Calculated properties

crystal & space group & system & method & result & lab value \\
\hline
chalcopyrite-type BeP2Si & - & - & the RPA on formation and cohesion (on r2SCAN's orbitals) & formation energy by the RPA -0.50 eV per atom; cohesive energy by the RPA 4.08 eV per atom & - \\
Cu2MnAl Heusler alloy & Fm-3m & - & DFT (r2SCAN) & largest atomic moment 3.73 μB; magnetisation 0.86 T; size of the spin polarisation at Fermi level 9 %; lead of parallel spins over the best other order 96 meV per magnetic atom & ordered moment = 3.7 μB (for Mn, 77 K, neutron diffraction), saturation magnetisation = 0.912 T (low temperature, T to 0 K) \\
quadruple perovskite Cu3O12Ru4Sr & - & - & DFT (r2SCAN) & largest atomic moment 0.95 μB; magnetisation 0.28 T; size of the spin polarisation at Fermi level 100 % & - \\
Ba2AgInP2F2 & P-4m2 & light: 1069, lifetime: 1, gap: HSE06, bands: semilocal & HSE06, with r2SCAN's spin-orbit correction & computed band gap in the cell 1.01 eV & - \\
K2NaAs & P63/mmc & - & r2SCAN+rVV10 & bulk modulus 19 GPa & - \\
CuGaSe4Si & I-4, #82 & - & r2SCAN+rVV10 & bulk modulus 48 GPa & - \\
Fe2Ge3 & R-3c & - & r2SCAN+DMFT at 600 K with a fixed double counting, paramagnetic & paramagnet's gap by DMFT 0.0 eV; mass enhancement by DMFT 1.40; electronic heat capacity coefficient γ by DMFT, per formula unit 3.4 mJ/(mol K²); instantaneous local moment by DMFT 1.715 μB; lasting local moment by DMFT 0.21 μB & - \\
chalcopyrite LiInSe2 & I-42d & (110) surface & DFT (r2SCAN) & ionization energy 6.2 eV & - \\